Computed values

the (001) MoAlB MAB phase surface (4.6 Å thin film) was studied in PET-OMAD-S (machine-learned potential), where its surface energy per unit area equals 2.83 J/m2. Within DFT (PBE), rhombohedral Na2MgMn3O8 (space group No. 166) is found to have a max. atomic spin moment ms of 2.488 μB. Within SevenNet-l3i5 (machine-learned potential), the (100) surface of CaCdF4 (space group C2/m) (6.2 Å film) is found to have a surface energy per unit area of 0.38 J/m2. the (110) tetragonal ordered Sc0.5In0.5N surface (space group No. 123) (11.4 Å thin film) was studied in r²SCAN+rVV10, where its surface energy per unit area equals 1.34 J/m2. Within DFT (PBE), tetragonal NiCuAl (space group No. 107) is found to have a formation energy from the elements of -0.33 eV/atom. the (100) tetragonal strontium titanate surface (11.0 Å thin film) was studied in DFT (PBE), where its calculated min. direct gap equals 2.567 eV. In experiments on bulk SrTiO3 (perovskite, I4/mcm), the band gap is 3.26 eV (single crystal, 3 K, optical absorption). Substitutional Sb on the Ta site in hexagonal TaWO4 (space group No. 187) (substitution level 1/4) was studied in rVV10 (remark: doubtful), where its substitution energy equals 6.08 eV. Within PBEsol+U, a (010) slab of monoclinic chromium(II) fluoride (CrF2) (space group No. 14) (11.6 Å thin film) is found to have a max. atomic spin moment ms of 3.758 μB. the (010) monoclinic Pb3Se2Te surface (space group No. 15) (6.6 Å thin film) was studied in AM05, where its calculated electronic band gap equals 0.00 eV. Within vdW-DF-cx, the (001) surface of YNbO4 (space group P2/c) (10.6 Å film) is found to have an electron affinity (EA) of 3.87 eV. Within PBE+D3, beta-LiPb (space group No. 221) is found to have a DOS near EF (about ±0.4 eV) of 0.349 states/eV per atom. A neutral Al vacancy in rhombohedral Ga5AlAs6 (space group No. 146) (supercell size: 48 atoms, reference: pure elements) was studied in PET-OMat-S (machine-learned potential), where its E_f equals 3.13 eV. The (11-20) surface of Co2AlSi2 (space group P-3m1) (5.8 Å film) was studied in DFT (PBE), where its work function Φ equals 4.73 eV. A neutral O vacancy in γ-lithium aluminate (supercell size: 32 atoms, reference: pure elements) was studied in DFT (PBEsol), where its E_f equals 6.34 eV. Within DFT (PBE), orthorhombic ScNbB2 (space group No. 31) is found to have a lowest zone-centre optic mode frequency (negative when imaginary) of 167.9 1/cm. Within WC, substitutional Si on the Ge site in tetragonal HfZrGe2S2 (space group No. 99) (25% Si-doped) (remark: doubtful) is found to have a DOS near EF (about ±0.4 eV) of 0.211 states/eV per atom. trigonal ordered CdSe0.5Te0.5 (space group No. 156) was studied in PBE+D4, where its calculated energy gap between occupied and unoccupied states equals 0.168 eV. Within PET-OMAD-S (machine-learned potential), orthorhombic TiMo3N2 (space group No. 44) is found to have a K0 of 266 GPa. Within optB88-vdW, the (001) anosovite-type tantalum(V) nitride surface (5.1 Å thin film) is found to have an electron affinity (EA) of 4.53 eV. Within DFT (PBEsol), tetragonal Ti2NbN3 (space group No. 139) is found to have a DOS near EF (about ±0.4 eV) of 0.423 states/eV per atom. A nanosheet of trigonal TiSSe (space group No. 156) (thickness of 3 layers) was studied in PBE+D3(BJ) (remark: doubtful), where its work function Φ equals 5.52 eV. Within PET-OMAD-S (machine-learned potential), substitutional Cd on the In site (site 4 of 4) in rhombohedral ordered InP0.75As0.25 (space group No. 160) (substitution level 1/16) is found to have a substitution energy of 0.69 eV. Within PBE+D3(BJ), cubic GaBAl6N8 (space group No. 216) is found to have an average electron effective mass of 0.44 m0. Within HSE06 hybrid DFT, a neutral O vacancy (next to 1 Ti) in orthorhombic BaSrTiSnO6 (space group No. 25) (30-atom simulation cell) is found to have a calculated max. energy gap near EF of 2.883 eV, a calculated energy gap between occupied and unoccupied states of 1.022 eV, a total magnetization of the cell of 2 μB and a max. atomic spin moment ms of 0.552 μB. Hf2TiC3 (space group Immm) was studied in PET-OMat-S (machine-learned potential), where its average volume per atom equals 11.8 Å³ per atom. Within DFT (PBE), monoclinic HgZn7Se7S (space group No. 6) is found to have a volumetric mass density of 5.379 g/cm^3, a mean nearest-neighbor separation of 2.466 Å, a lattice constant a of 7.059 Å, a b-axis length of 4.062 Å, a unit-cell edge length c of 13.38 Å and a conventional-cell β of 90.02 deg. A (001) slab of tetragonal stannous fluoride (SnF2) (space group No. 92) (10.6 Å thin film) was studied in SevenNet-0 (machine-learned potential), where its surface energy per unit area equals 0.14 J/m2. monoclinic MgPb4SnSe6 (space group No. 10) was studied in PET-OMAD-S (machine-learned potential), where its G_Hill equals 24.50 GPa, its Hill Young's modulus EH equals 63.33 GPa and its highest phonon frequency at q = 0 for the cell used in the calculation equals 192.1 1/cm. the (100) tetragonal ordered Ge0.75Si0.25 surface (space group No. 115) (slab thickness 9.9 Å, H-passivated) was studied in PET-OMat-S (machine-learned potential), where its surface energy γ relative to the bulk crystal and gas-phase H2 equals 0.207 J/m2. Within HSE06@PBE, the (110) orthorhombic ZrSSe surface (space group No. 74) (5.3 Å thin film) is found to have a calculated electronic band gap of 2.18 eV. When bulk ZrSSe (alloy, P-3m1) is measured, the band gap is 1.32 eV (optical absorption). Within HSE03, a sheet of MoAsF (space group R3m) (3 layers) is found to have a calculated min. direct gap of 1.230 eV. A neutral interstitial H atom in tetragonal TiVO4 (space group No. 113) (24-atom simulation cell) was studied in r2SCAN meta-GGA, where its DOS near EF (about ±0.4 eV) equals 0.274 states/eV per atom, its spin polarization around the Fermi energy equals 99.60 %, its total magnetization of the cell equals 5 μB and its max. atomic spin moment ms equals 0.986 μB.